DFT results

demicheleite-(I) (BiSI) (space group Pnma)
functional: PBE+D3(BJ)
cell length a: 8.454 Å
length of lattice vector b: 4.159 Å
c: 10.17 Å
experimental value: a = 8.513, b = 4.176, c = 10.262 Å (powder X-ray diffraction, on the paper's own axes)

BaAlGe (space group P6̄m2), Hᵢ⁰ center, 24-atom simulation cell, with respect to the elemental phases
functional: DFT-PBE
formation enthalpy: -0.68 eV

Sc₃InN₄ (space group Pmmm), V_N⁰ center (site 3 of 3), supercell of 32 atoms
functional: DFT-r2SCAN
mean radial shift ⟨Δr⟩ of the defect's first neighbours (negative if inward): 0.032 Å
max. displacement of host atoms: 0.129 Å

InCu₂Sb (space group P6̄m2), (112̄0) facet, 10.5 Å thick
functional: AM05
E_vac − E_F: 4.35 eV